Within SevenNet-0 (machine-learned potential), Li₄Ag₂ZnGe (R3m, No. 160) is found to have a lowest optical phonon frequency at Γ (imaginary shown as negative) of 51.64 cm-1.
Within PBEsol, SiIn (F4̄3m, No. 216) is found to have a formation energy from the elements of 0.49 eV/atom.
ordered Zr₀.₅Ti₀.₅O₂ (Pmn2₁, No. 31) (+4.5% shear deformation between [100] and [010]) was studied in PBEsol, where its E(ε) − E(0) equals 2.235 meV atom⁻¹ and its τ equals 0.854 GPa.
B1 silver(I) bromide ((111)-plane biaxial strain: +1%, cell clamped out of plane) was studied in PET-MAD-S 1.6+D3(BJ) (machine-learned potential), where its lowest optical phonon frequency at Γ (imaginary shown as negative) equals 78.51 cm-1.
A 2D sheet of ordered GaTe₀.₅Se₀.₅ (+2% in-plane uniaxial strain perpendicular to the shortest lattice vector, other dimensions fixed) was studied in r2SCAN (remark: without LO-TO splitting), where its ω_max(Γ) equals 288 cm-1.
Within PBEsol, antiperovskite Sc₃PbB (under an applied pressure of 6 GPa) is found to have a calculated band gap of 0.00 eV.
Within PBE, ordered Cd₀.₂₅Zn₀.₇₅O (Amm2, No. 38) (+3% (001) biaxial strain) is found to have a lowest optical phonon frequency at Γ (imaginary shown as negative) of 60.13 cm-1.
Measurements on unstrained MgSiO3 (R-3) find a volume of 8.75 Å³/atom (diffraction). Within rigid-ion Morse (force field), akimotoite (magnesium metasilicate) (-3% (0001) biaxial strain) is found to have a volume of 8.8 Å³/atom.
Within PET-OMat-S (machine-learned potential), Ta3CP2 (R32) is found to have a volume of 14.6 Å³/atom.
ordered In₀.₇₅Al₀.₂₅N (Pm, No. 6) was studied in LAK, where its electron effective mass m* equals 0.14 mₑ.
MoReSe₄ (P6̄m2, No. 187) was studied in PBEsol (remark: doubtful: it includes the strain energy of another functional's geometry), where its formation energy from the elements equals -0.37 eV/atom.
1T-hafnium diselenide (+3% (0001) biaxial strain) was studied in PBE+D3(BJ), where its volume equals 25.3 Å³/atom.